r2SCAN gives Ba2Mg(PO4)2 in P21/c an enthalpy of formation of -3.1 eV/atom.

r2SCAN gives AuSb2 in Pa-3 an enthalpy of formation of -0.1 eV/atom. Experiment gives it a formation enthalpy of -16.2 kJ/mol, or -0.05597 eV/atom (298 K, solution calorimetry in liquid Sb).

r2SCAN gives Na₃AlTe₃ in P2₁/c an enthalpy of formation of -1.0 eV/atom.

r2SCAN+rVV10 predicts that Cd₂Si₂SbAs₃ in C2 has an incompressibility of 66 GPa.

r2SCAN predicts that HfNb₆Mo₂ in C2/m has a r²SCAN adsorption energy of F of -2.499 eV.

r2SCAN+rVV10 gives Ba₃Pd₂Cu in Pnma a total magnetic moment per atom of 0.0 μ_B/atom.

r2SCAN+rVV10 predicts that AgScSe₂ in P3̄m1 has an incompressibility of 73 GPa.

PBEsol gives an YNi₂Si(211) slab in Pnma (without spin polarization) a work function φ of 3.9 eV.

PBEsol predicts that Zn₁₆Se₁₅Br in Cm has an enthalpy of formation of -0.6 eV/atom.

r2SCAN0 gives Ca₂₃CuHf₄O₃₂ in Cm a theoretical electronic band gap of 4.5 eV.

r2SCAN+U predicts that La₃TmCu₂₈O₄₈ in Fm3̄ has a D_calc of 6.74 g/cm^3 and an energy above the lowest-energy combination of other phases of 90 meV per atom.

HSE06, as a correction to r2SCAN gives a barium bromate(001) slab in C2/c (remark: about 0.9 eV less on a face of like energy) a depth of the HSE06 conduction band minimum below the vacuum level of 2.41 eV and a HSE06 E_vac − E_VBM at the most stable surface of 8.59 eV.